Calculated properties

According to PBEsol, the (100) surface plane of TiO₂(B) (d_slab = 5.8 Å) has a valence band maximum below the vacuum level of 7.97 eV. Experimentally, TiO2 (anatase, I41/amd) has an ionisation energy of 7.3 eV (valence band maximum relative to vacuum).

At the HSE06 level, Cl at the S position in Mg₄Se₃S [Pm-3m] (1 in every 4 substituted) shows a computed largest energy gap near the Fermi level of 2.762 eV and a computed gap between the highest occupied and lowest unoccupied levels of 0.000 eV.

At the HSE06 level, a neutral vacancy on the Pb sublattice (site 2 of 2) in Pb₄SnS₅ [Immm] (30-atom supercell) shows a computed largest energy gap near the Fermi level of 1.009 eV and a computed gap between the highest occupied and lowest unoccupied levels of 1.009 eV. Measurements on undoped Pb0.8Sn0.2S (alloy, Pnma) find a band gap of 1.22 eV (295 K, diffuse reflectance).

At the WC level, bcc Mo shows a DOS near E_F (about ±0.2 eV) of 0.634 states/eV per atom and a mean carrier speed at the Fermi energy of 7.746 10⁵ m/s.